Simulation summary

compound  space group  case  functional  remark  result  experiment
1T-PdSe2  P-3m1  +1.2% uniaxial strain along [0001]  GGA-PBEsol  -  mean density of states in a window of roughly ±0.2 eV centred on EF 0.411 states/eV per atom; average Fermi velocity 5.722 10⁵ m/s; strain energy per atom 0.469 meV per atom; applied uniaxial stress (σ > 0 for tension) 0.687 GPa  -
orthorhombic MoF6  -  -  r2SCAN+D3(BJ)  doubtful: the pseudopotential, basis or grid may have caused an error  unit-cell edge length a 9.189 angstrom; lattice parameter b 8.406 angstrom; lattice constant c 4.873 angstrom; mass per unit volume 3.704 g cm⁻³  a = 9.387, b = 8.53, c = 4.953 Å (diffraction, on the paper's own axes), density 3.27 g/cm³ (orthorhombic, 237 K)